Calculated properties

Formula; Space group; System; Functional; Remark; Result; experiment
K2PdSe2; C2/m; I substituting for Se, 1 in 14; WC; -; "theoretical largest energy gap near the Fermi level 0.565 eV; theoretical HOMO-LUMO gap 0.000 eV"; -
O4 V1 Zr1; P2/c; neutral vanadium vacancy defect, supercell of 24 atoms; r2SCAN; -; "M_tot per cell 1 Bohr magnetons; maximum spin magnetic moment on a single atom 0.359 Bohr magnetons"; -
O6 Ru1 Ti2 V1; R3; neutral titanium vacancy defect (site 2 of 2), supercell of 40 atoms; r²SCAN+rVV10; -; "N(E) within ~0.4 eV of E_F 0.186 states/eV per atom; spin polarization P close to the Fermi level 82.41 %; M_tot per cell 8 Bohr magnetons; maximum spin magnetic moment on a single atom 1.636 Bohr magnetons"; -
Al1 Ga1 Mo4 W2; Pmmm; -; PET-OMAD-S (machine-learned potential); -; formation energy -0.14 eV atom⁻¹; -
SnPt4S3Se7; P3m1; As substituting for S (site 2 of 3), 1 in 12; r²SCAN+D3(BJ); -; "unit-cell edge length a 3.703 angstrom; lattice parameter c 26.54 angstrom; mean dopant–neighbour distance over the 3 closest atoms 2.506 angstrom; lattice volume change on a per-atom basis -0.953 %"; -
MnCo; Pm-3m; -; r2SCAN; -; "N(E) within ~0.4 eV of E_F 0.759 states/eV per atom; spin polarization P close to the Fermi level 69.81 %; maximum spin magnetic moment on a single atom 3.092 Bohr magnetons"; -
Ba2Ir2SnSi; P4mm; -; LDA; -; N(E) within ~0.4 eV of E_F 0.570 states/eV per atom; -
Fe2 Ni1 Pt2 Si2; Cm; -; PBEsol; -; formation energy -0.44 eV atom⁻¹; -
Ag3 Bi1 Ca4; R-3m; -; SOGGA; -; theoretical E_gap 0.00 eV; -
As1 Na3 P1 Sb1 Sr3; P-6; -; vdW-DF-cx; -; theoretical E_gap 0.86 eV; -
iron disilicide; P4/mmm; (110) surface, 7.6-Å-thick slab; optB86b-vdW; doubtful: it includes the strain energy of another functional's geometry; surface energy 2.03 J m⁻²; -
Cu1 Ga2 Mn1 Rh2 Ti2; P-4m2; neutral antisite manganese on the rhodium sublattice (8-fold site), pure-element reservoirs, 32-atom supercell; SevenNet-0 (machine-learned potential); -; E_form 1.16 eV; -
Nb3 Ti1; Fm-3m; (110) surface, 4.6-Å-thick slab; r2SCAN; -; N(E) within ~0.2 eV of E_F 1.425 states/eV per atom; -
cadmoselite (cadmium(II) selenide); -; (10-10) surface, 3.7-Å-thick slab; HSE06@PBE; -; valence band maximum below the vacuum level 6.18 eV; CdSe (P63mc): ionisation energy = 6.6 eV (photoemission threshold)
Ba2 Bi1 Cu3 O6; P4/mmm; (101) surface, 11.0-Å-thick slab; r²SCAN+rVV10; -; surface energy 1.00 J m⁻²; -
Cd8S5SeTe2; Pmm2; Mn substituting for Cd (site 1 of 6), 1 in 16; r2SCAN; -; "unit-cell edge length a 4.306 angstrom; unit cell dimension b 8.612 angstrom; lattice parameter c 12.00 angstrom; mean dopant–neighbour distance over the 4 closest atoms 2.585 angstrom; lattice volume change on a per-atom basis -0.820 %"; -
Cu1 Ga1 Mn1; P-62m; (10-10) surface, 8.1-Å-thick slab; PBEsol; -; total magnetic moment per atom 1.08 Bohr magnetons per atom; -
C8 Ta5 Zr3; C2/m; neutral carbon vacancy defect (site 3 of 4), supercell of 48 atoms; r2SCAN; -; N(E) within ~0.4 eV of E_F 0.239 states/eV per atom; -
Al3 As2 Ga5 P6; Cm; zinc substitutional on aluminum (next to 3 As and 1 P), 1 of 6 replaced; HSE06; -; "theoretical largest energy gap near the Fermi level 1.821 eV; theoretical HOMO-LUMO gap 0.000 eV"; -
Se6 V1 Zr2; R-3; -; rev-vdW-DF2; -; "N(E) within ~0.4 eV of E_F 0.476 states/eV per atom; spin polarization P close to the Fermi level 63.90 %; maximum spin magnetic moment on a single atom 1.207 Bohr magnetons"; -
EuPd3; Pm-3m; (111) surface, 4.7 Å film; HSEsol; -; work function φ 3.68 eV; -
Ac1 Cl4 K1; P4/mmm; lithium substitutional on potassium, 1 of 4 replaced; BEEF-vdW; doubtful: it includes the strain energy of another functional's geometry; substitutional energy 1.01 eV; -
Pb4 S3 Sn1 Te2; I4mm; -; MACE-MPA-0 (machine-learned potential); -; volume 30.3 A^3/atom; -
Co3 Si2; P-6m2; neutral cobalt vacancy defect (next to 5 Co and 6 Si), Co-rich case, periodic cell with 30 atoms; PET-OMat-S (machine-learned potential); -; E_form 1.31 eV; -